{"compound": "Na3Ba3As2Bi", "space_group": "P-62m", "system": "at p = 4.5 GPa", "method": "MACE-MPA-0+D3(BJ) (machine-learned potential)", "mean atomic volume [A^3/atom]": 27.7}
{"compound": "C6H8Cl6Cu2N4", "space_group": "P-1", "system": "(001) in-plane biaxial strain of -0.8%", "method": "r²SCAN+D3(BJ)", "remark": "not the ground state", "mean atomic volume [A^3/atom]": 12.6, "measured": "unstrained C6H8Cl6Cu2N4 (P-1): volume 13.16 Å³/atom (293 K, diffraction)"}
{"compound": "WRu2Zn", "space_group": "Fm-3m", "method": "PBEsol", "mean atomic volume [A^3/atom]": 13.9}
{"compound": "In2Al3As3Sb2", "space_group": "Imm2", "system": "+1.5% biaxial strain in the (001) plane", "method": "PBEsol", "mean atomic volume [A^3/atom]": 27.7}
{"compound": "Al4GeSb2Se", "space_group": "I-42m", "method": "r2SCAN", "mean atomic volume [A^3/atom]": 26.6}
{"compound": "Pd2Pb", "space_group": "P63/mmc", "method": "PET-MAD-S 1.6 (machine-learned potential)", "mean atomic volume [A^3/atom]": 18.1}
{"compound": "Ni5GaSi", "space_group": "P4/mmm", "method": "TM", "mean atomic volume [A^3/atom]": 11.4}
{"compound": "Cu3SbS4", "space_group": "P-43m", "method": "r2SCAN", "mean atomic volume [A^3/atom]": 21.5, "measured": "Cu3SbS4 (I-42m): volume 19.49 Å³/atom (diffraction)"}
{"compound": "FeIrAs", "space_group": "P-62m", "method": "LDA", "mean atomic volume [A^3/atom]": 13.8}
{"compound": "LaNiSn2", "space_group": "Cmcm", "system": "(001) in-plane biaxial strain of +0.8%", "method": "r2SCAN", "mean atomic volume [A^3/atom]": 23.8}
{"compound": "Ti2ReIr2CoAl2", "space_group": "P-4m2", "method": "AM05", "mean atomic volume [A^3/atom]": 13.6}
{"compound": "MnFeCo4Ga2", "space_group": "R-3m", "system": "R-3m site ordering, fraction of unlike pairs = 100%", "method": "MACE-MPA-0 (machine-learned potential)", "mean atomic volume [A^3/atom]": 11.8}
{"compound": "Mn2InGe", "space_group": "P4/mmm", "method": "PET-OMat-S (machine-learned potential)", "mean atomic volume [A^3/atom]": 15.2}
{"compound": "B2 TiRu", "space_group": "Pm-3m", "system": "+1.5% uniaxial strain along [111]", "method": "SCAN", "mean atomic volume [A^3/atom]": 14.2, "measured": "unstrained TiRu (Pm-3m): volume 14.42 Å³/atom (diffraction)"}
{"compound": "γ''-NbNi3", "space_group": "I4/mmm", "method": "PET-MAD-S 1.6 (machine-learned potential)", "mean atomic volume [A^3/atom]": 12.0, "measured": "volume 12.14 Å³/atom (diffraction)"}
{"compound": "Al4CN2Se", "space_group": "I-42m", "method": "mBEEF", "mean atomic volume [A^3/atom]": 13.0}
{"compound": "Sr3TiFe2O9", "space_group": "P4/mmm", "method": "PBEsol", "mean atomic volume [A^3/atom]": 11.2}
{"compound": "C30H10F6N2O4S2", "space_group": "P21/c", "method": "rVV10", "mean atomic volume [A^3/atom]": 10.8, "measured": "volume 11.15 Å³/atom (296 K, diffraction)"}
{"compound": "naphthalene (C10H8)", "system": "at p = 1.5 GPa", "method": "rVV10", "mean atomic volume [A^3/atom]": 8.4, "measured": "C10H8 (P21/c) at ambient pressure: volume 9.50 Å³/atom (80 K, diffraction)"}
{"compound": "Pt2Pb3", "space_group": "P-3m1", "method": "LDA", "mean atomic volume [A^3/atom]": 23.2}
{"compound": "Mo2Re2S5TeSe2", "space_group": "Pm", "method": "HSE06+D3(BJ)", "mean atomic volume [A^3/atom]": 17.7}
{"compound": "CdScAu", "space_group": "P-62m", "method": "PET-OMat-S (machine-learned potential)", "mean atomic volume [A^3/atom]": 20.6}
{"compound": "Sr2MnMoO6", "space_group": "I4/m", "method": "PBEsol", "remark": "doubtful", "mean atomic volume [A^3/atom]": 11.6, "measured": "Sr2MnMoO6 (P21/c): volume 12.81 Å³/atom (diffraction)"}
{"compound": "C2H8ClNOGe", "space_group": "P-1", "system": "at p = 4.5 GPa", "method": "r²SCAN+D3(BJ)", "mean atomic volume [A^3/atom]": 8.6}
{"compound": "Ag3CuS2", "space_group": "I41/a", "method": "PBEsol", "mean atomic volume [A^3/atom]": 18.1, "measured": "Ag3CuS2 (I41/amd): volume 18.41 Å³/atom (diffraction)"}
{"compound": "BTe", "space_group": "P-3m1", "method": "PET-OMat-S+D3(BJ) (machine-learned potential)", "mean atomic volume [A^3/atom]": 20.2}
{"compound": "Sc6WO12", "space_group": "R-3", "system": "at 4.5 GPa", "method": "PET-OMat-S+D3(BJ) (machine-learned potential)", "mean atomic volume [A^3/atom]": 11.2, "measured": "Sc6WO12 (R-3) at ambient pressure: volume 11.66 Å³/atom (diffraction)"}
{"compound": "Pb2SiS4", "space_group": "P21/m", "method": "HSE06", "mean atomic volume [A^3/atom]": 25.2, "measured": "Pb2SiS4 (P21/c): volume 24.43 Å³/atom (diffraction)"}
{"compound": "Nb8Cu", "space_group": "I4/mmm", "method": "GFN1-xTB (tight binding)", "mean atomic volume [A^3/atom]": 18.5}
{"compound": "CaBiSe2Br", "space_group": "C2/m", "system": "(001) in-plane biaxial strain of -0.75%", "method": "PBEsol", "mean atomic volume [A^3/atom]": 29.2}
{"compound": "In3B2PAs4", "space_group": "Imm2", "method": "MACE-MPA-0 (machine-learned potential)", "mean atomic volume [A^3/atom]": 22.1}
{"compound": "Rb2In2As2O", "space_group": "C2/m", "method": "LDA", "mean atomic volume [A^3/atom]": 25.8}